Computed values

Q: What does r²SCAN give for MoN$_{3}$TiV (space group P$\bar{6}$)?
A: The K$_{0}$ is 286 GPa.

Q: What does r²SCAN give for Ir7Si4 (space group R-3m)?
A: The K$_{0}$ is 271 GPa.

Q: What does r²SCAN+U+rVV10 give for F$_{6}$NiSi (space group R$\bar{3}$)?
A: The K$_{0}$ is 53 GPa.

Q: What does r²SCAN give for HfN$_{3}$Y$_{2}$ (space group C2/m)?
A: The K$_{0}$ is 204 GPa.

Q: What does r²SCAN give for ScAlW3O12 (space group P213)?
A: The K$_{0}$ is 47 GPa.

Task: estimate the r²SCAN result for Ge$_{3}$MgO$_{9}$Ti (space group R$\bar{3}$).
Answer: K$_{0}$ 222 GPa

Q: What does r²SCAN give for Nb$_{3}$Sc$_{2}$Si$_{4}$ (space group Pnma)?
A: The K$_{0}$ is 155 GPa.

As measured, GeO2 (Pbcn) has a bulk modulus of 256 GPa (powder, diamond-anvil X-ray diffraction).
Task: estimate the PBEsol result for α-PbO2-type GeO2 (space group Pbcn).
Answer: K$_{0}$ 240 GPa